Simulation summary

Formula & Space group & System & Functional & E$_{form}$ [eV per atom] & measured \\
\hline
U2Hf & P63/mmc & no spin & r²SCAN & 0.0 & - \\
CaEu$_{3}$Sb$_{3}$Te & Pm$\bar{3}$m, #221 & - & r²SCAN & -1.2 & - \\
La$_{4}$B$_{7}$C$_{9}$ & Pmm2, #25 & - & PBE & -0.4 & - \\
AcFeO$_{3}$ & R$\bar{3}$c, #167 & - & r2SCAN+U & -2.9 & - \\
Zr$_{3}$CP & Cmcm, #63 & - & r²SCAN & -1.2 & - \\
KNi$_{2}$Sn$_{2}$ & I4/mmm, #139 & - & r²SCAN & -0.1 & - \\
Heusler ScPd$_{2}$Al & - & - & r²SCAN & -1.0 & - \\
Fe$_{2}$Rh$_{3}$O$_{8}$ & C2/m, #12 & - & r2SCAN+U & -1.3 & - \\
UNpSe$_{5}$ & P4$_{2}$mc, #105 & - & r2SCAN+rVV10 & -1.4 & - \\
CdMnOF$_{2}$ & Cc, #9 & - & r2SCAN+U & -2.3 & - \\
MnNi$_{2}$CuH & P4/mmm, #123 & - & r²SCAN & -0.1 & - \\
RbKAu$_2$Te$_2$ & Amm2, orthorhombic & - & r2SCAN+rVV10 & -0.7 & - \\
CeYNi2P2 & P-3m1 & - & r²SCAN & -1.3 & - \\
KMn2Ta2N5 & Cmc21 & - & r2SCAN+rVV10 & -0.9 & - \\
RbIr$_{2}$O$_{6}$ & Fd$\bar{3}$m, #227 & - & PBE & -0.9 & - \\
InCr$_{2}$VS$_{6}$ & R$\bar{3}$, #148 & - & r2SCAN+rVV10 & -1.0 & - \\
W$_{3}$B$_{8}$ & Fmmm, #69 & - & r²SCAN & -0.2 & - \\
KPd2Br5 & C2/c & - & r2SCAN+rVV10 & -0.7 & - \\
Rb$_{6}$V$_{11}$O$_{28}$ & Cm, #8 & - & r2SCAN+U & -2.4 & - \\
Na$_{5}$NiO$_{3}$Se & Pmc2$_{1}$, #26 & - & r²SCAN & -1.3 & - \\
LiMnCrO$_{3}$ & C2, #5 & - & r2SCAN+U & -2.2 & - \\
PdBr$_{2}$ & C2/m, #12 & - & optB86b-vdW & -0.3 & PdBr2 (P21/c): formation enthalpy -104.2 kJ/mol (298 K) \\
MoSI & F$\bar{4}$3m, #216 & - & rev-vdW-DF2 & -0.7 & - \\
KCoMn$_{2}$O$_{6}$ & Cmcm, #63 & - & r2SCAN+U & -1.8 & - \\
Tl3PaTe4 & I-43m & - & r2SCAN+rVV10 & -0.4 & - \\
MgPd2 & Pnma & - & r²SCAN & -0.6 & - \\
RbTiCl$_{3}$ & Cm, #8 & - & r2SCAN+rVV10 & -2.1 & RbTiCl3 (phase not stated): formation enthalpy -246.6 kcal/mol \\
CrAlSi & P4/mmm, #123 & - & r²SCAN & -0.2 & - \\
Mg$_{3}$Cd$_{4}$Pb$_{5}$ & P4/mmm, #123 & - & r²SCAN & 0.0 & - \\
BiCdO$_{2}$Cl & P4mm, #99 & - & HSE06+D3 & -1.2 & - \\
YOF & Imma, #74 & - & r²SCAN & -4.0 & YOF (R-3m): formation enthalpy -1235 kJ/mol (powder, 298 K, oxide melt drop solution calorimetry) \\
Mo$_{2}$OBr$_{4}$ & C2/m, #12 & - & r2SCAN+U+rVV10 & -1.0 & - \\